{"compound": "Hf4Pt3Au", "space_group": "Pm, no. 6", "method": "r2SCAN", "atomic volume [Å³ per atom]": 19.0}
{"compound": "Lu2NiO4", "space_group": "Fmmm, no. 69", "method": "HISS", "atomic volume [Å³ per atom]": 11.5}
{"compound": "CoCu", "space_group": "P-6m2, no. 187", "system": "under 2 GPa pressure", "method": "MEAM (force field)", "atomic volume [Å³ per atom]": 11.5}
{"compound": "WAs", "space_group": "Pnma, no. 62", "method": "PBEsol", "atomic volume [Å³ per atom]": 16.0}
{"compound": "A15 Nb3Pt", "method": "MACE-MPA-0 (machine-learned potential)", "atomic volume [Å³ per atom]": 17.5, "measured": "volume = 17.13 Å³/atom (diffraction)"}
{"compound": "CrMoAs2", "space_group": "Pmc21, no. 26", "system": "under 12 GPa pressure", "method": "CHGNet 0.3.0 (machine-learned potential)", "atomic volume [Å³ per atom]": 14.4}
{"compound": "MgGeS2", "space_group": "P4/mmm", "method": "PBEsol", "atomic volume [Å³ per atom]": 18.2}
{"compound": "MgTiAg4", "space_group": "Cmmm, no. 65", "system": "uniaxial strain ∥ [100]: -0.75%", "method": "r2SCAN", "atomic volume [Å³ per atom]": 17.0}
{"compound": "Hf2TiPd4P4", "space_group": "Pm", "system": "-0.75% uniaxial strain along [001]", "method": "r2SCAN", "atomic volume [Å³ per atom]": 16.0}
{"compound": "ZrPdCuIn", "space_group": "F-43m, no. 216", "method": "PBEsol", "atomic volume [Å³ per atom]": 16.7}
{"compound": "Nb2WIrO8", "space_group": "Imm2", "method": "MS1", "atomic volume [Å³ per atom]": 11.5}
{"compound": "Pt2Ni3Al5", "space_group": "P2/m, no. 10", "system": "uniaxial strain ∥ [001]: -2.4%", "method": "r2SCAN", "atomic volume [Å³ per atom]": 12.8}
{"compound": "Ta4AuHgC2", "space_group": "P-6m2, no. 187", "method": "PET-OMAD-S (machine-learned potential)", "atomic volume [Å³ per atom]": 14.7}
{"compound": "Pb2ScBiO6", "space_group": "R-3, no. 148", "method": "r2SCAN", "atomic volume [Å³ per atom]": 14.2}
{"compound": "SnS2", "space_group": "P42/nmc", "method": "r²SCAN+D3(BJ)", "atomic volume [Å³ per atom]": 25.9}
{"compound": "BaZrAs2", "space_group": "P63/mmc, no. 194", "method": "r2SCAN", "atomic volume [Å³ per atom]": 26.8}